First-principles data

tetragonal Ti$_2$Ru$_3$RhAl$_2$ intermetallic [P4/mmm, no. 123] / PET-OMAD-S (machine-learned potential) / Voigt–Reuss–Hill shear modulus 101.7 GPa / Young's modulus E in the Hill approximation 260.9 GPa / c$_{11}$ 342.8 GPa / c$_{12}$ 142.2 GPa / c$_{13}$ 122.8 GPa / c$_{33}$ 344.0 GPa
Th [Fm-3m], started as I4/mmm / r2SCAN+rVV10 / computed band gap 0.00 eV; vs observed: band gap = 0 eV (a metal, no gap)
monoclinic copper indium fluoride CuInF$_4$ [C2/m, no. 12], -2.4% biaxial strain in the (001) plane / PBE+D3(BJ) (remark: doubtful; without LO-TO splitting) / highest Γ-point phonon frequency 407 cm⁻¹
trigonal potassium palladium carbide K$_2$PdC$_2$ [P$\bar{3}$m1, no. 164], -1.5% biaxial strain in the (10-10) plane / PBEsol (remark: doubtful) / direction-averaged hole mass m$_h$ (harmonic mean) 0.673 m_e